First-principles data

formula, symmetry, system, method, remark, result, experiment
cubic Mg2TlIn, "F-43m, cubic", -, DFT-PBE, doubtful, mean Fermi velocity 9.707 10⁵ m/s, -
3C-SiC, F-43m, -2% biaxial strain in the (001) plane, DFT-PBE, without LO-TO splitting, highest zone-center phonon frequency 803 cm-1, "unstrained SiC (3C (zinc blende), F-43m): highest zone-centre phonon 797.5 cm⁻¹ (292 K, FTIR reflectance)"
hexagonal CdZnSi, "P-6m2, hexagonal", under 12 GPa pressure, SCAN, -, computed band gap 0.00 eV, -
TiSnS3Se, -, "two-dimensional crystal, under an in-plane biaxial strain of +1%", DFT-PBE, -, "density of states within about 0.2 eV of the Fermi level 0.188 states/eV per atom; energy relative to the unstrained cell 1.451 meV/atom; mean in-plane stress, positive in tension 0.637 N/m", -
orthorhombic KBiTi2O6, "Pmm2, orthorhombic", cell parameters taken from KBiHf2O6, DFT-r2SCAN, -, mean electron effective mass 2.03 m_e, -
rhombohedral Ge3Si, "R-3m, rhombohedral", +0.5% equibiaxial strain in (0001), GFN1-xTB (tight binding), -, volume 23.9 Å³/atom, -
rhombohedral Ta5NbN6, "R3, rhombohedral", under 6 GPa pressure, DFT-PBE, -, volume 12.9 Å³/atom, -
zinc-blende AlAs, F-43m, at 3 GPa, GW (G0W0 from PBE), -, computed band gap 1.98 eV, AlAs (F-43m) at ambient pressure: band gap 2.16 eV (298 K)
L12 NiPt3, Pm-3m, -1.2% biaxial strain in the (110) plane, DFT-PBE, doubtful, "energy relative to the unstrained cell 5.098 meV/atom; mean in-plane stress, positive in tension -4.223 GPa", -
LaYSc2O6, R32, -, MACE-MPA-0 (machine-learned potential), -, formation energy -3.62 eV/atom, -
trigonal PtCu2, "P-3m1, trigonal", +1% equibiaxial strain in (0001), DFT-PBE, -, volume 13.6 Å³/atom, -
monoclinic ZrNbMo2N4, "P2/m, monoclinic", +0.75% equibiaxial strain in (001), DFT-PBE, -, density of states within about 0.2 eV of the Fermi level 0.332 states/eV per atom, -
Cd2Mg2S3Te, P3m1, -, optB88-vdW, -, hole mass (harmonic mean over directions) 0.302 m_e, -
monoclinic Mg3Cd4HgSe8, "Pm, monoclinic", -1% equibiaxial strain in (010), revPBE+D3, -, computed smallest direct gap 1.216 eV, -
orthorhombic BaSrTi2O6, "Amm2, orthorhombic", -, RPBE, -, mean electron effective mass 0.90 m_e, -
MnCo2, Fd-3m, -, DFT-PBEsol, -, lowest optical phonon at the zone centre (negative if imaginary) 146.6 cm⁻¹, -
hexagonal InGaSeTe, "P6_3mc, hexagonal", -, r²SCAN+D3(BJ), -, formation energy -0.47 eV/atom, -
monoclinic ScGaSi2O7, "C2, monoclinic", -, PBE0, -, computed smallest direct gap 6.860 eV, -
tetragonal CsKMgSe2, "P-4m2, tetragonal", under 4.5 GPa pressure, DFT-PBEsol, -, volume 29.3 Å³/atom, -
Ti2SiO6, C2, -, DFT-PBEsol, doubtful, mean electron effective mass 1.74 m_e, -
orthorhombic TaTi2VO8, "Pmmm, orthorhombic", -, DFT-PBEsol, -, net magnetic moment 0.15 μB/atom, -
L10 NiFe, -, "ε_biax = +2% in the (001) plane, all other strains zero", DFT-PBEsol, -, "density of states within about 0.2 eV of the Fermi level 0.647 states/eV per atom; mean Fermi velocity 4.421 10⁵ m/s; spin polarisation near the Fermi level -47.31 %; largest spin moment on one atom 2.626 μB; energy relative to the unstrained cell 10.92 meV/atom; mean in-plane stress, positive in tension 8.572 GPa", "unstrained Fe0.5Ni0.5 (alloy, Fm-3m): ordered moment 2.54 μB (single crystal, for Fe, 300 K, disordered, neutron scattering)"
monoclinic Ga4Al4P3As5, "Pm, monoclinic", +1.6% [010] uniaxial strain, DFT-PBEsol, -, "hole mass (harmonic mean over directions) 0.230 m_e; energy relative to the unstrained cell 1.984 meV/atom; uniaxial stress, positive in tension 1.811 GPa", -
tetragonal Pd2NCl, "P4_2, tetragonal", -, optB88-vdW, -, density of states within about 0.4 eV of the Fermi level 0.549 states/eV per atom, -